First-principles data

Q: What does DFT-HSE06 give for orthorhombic AlNbO4 (Cmmm)?
A: The electron effective mass m* is 0.89 m_0.

Task: estimate the PET-MAD-S 1.6 (machine-learned potential) result for cubic CaAg2In (Fm-3m).
Answer: wavenumber of the lowest-lying optical phonon at the Brillouin zone centre (negative if imaginary) 73.82 cm^-1

Task: estimate the PET-OMAD-S (machine-learned potential) result for tetragonal CaMgSn (P4/nmm).
Answer: incompressibility 39 GPa

Task: estimate the DFT-PBEsol result for trigonal BaInSiH (P3m1).
Answer: incompressibility 46 GPa

Q: What does DFT-PBEsol give for monoclinic Na2Ga2OSe3 (C2)?
A: The harmonic mean of the directional hole effective masses is 1.326 m_0, the G_H is 12.50 GPa, the Hill Young's modulus E_H is 33.46 GPa, the ν_H is 0.338 and the v_L (polycrystal) is 3.524 km s⁻¹.

Task: estimate the GW (G0W0 from r2SCAN) result for SrCaO2 (P4/mmm).
Answer: calculated energy band gap 5.52 eV

Q: What does DFT-r2SCAN give for hexagonal RuNi2Cu (P-6m2) (-0.5% biaxial strain in the (11-20) plane)?
A: The wavenumber of the lowest-lying optical phonon at the Brillouin zone centre (negative if imaginary) is 98.29 cm^-1.

Q: What does DFT (LDA) give for hexagonal MnCoGe (+2.4% biaxial strain in the (10-10) plane, other dimensions held)?
A: The magnetization M is 1.10 Bohr magnetons per atom.
Experimentally, unstrained MnCoGe (P63/mmc) has a net moment of 0.927 μB/atom.

Q: What does PET-MAD-S 1.6 (machine-learned potential) give for trigonal LiBaZnF6 (P312)?
A: The ΔE_f is -2.97 eV/atom.

Q: What does MEAM (force field) give for L10 FePt (+3% uniaxial strain along [100])?
A: The ΔE vs. the undeformed cell is 5.891 meV/atom and the uniaxial stress (+ tensile, − compressive) is 4.877 GPa.

Task: estimate the DFT-r2SCAN result for monoclinic BaSrCa3Te5 (Cm).
Answer: wavenumber of the lowest-lying optical phonon at the Brillouin zone centre (negative if imaginary) 54.74 cm^-1

Task: estimate the optB86b-vdW result for Sn4Ge2Si3C3 (P1) (remark: doubtful: it includes the strain energy of another functional's geometry).
Answer: formation energy referenced to the R3m phases of Ge2SiC and Sn2SiC 14.12 meV/atom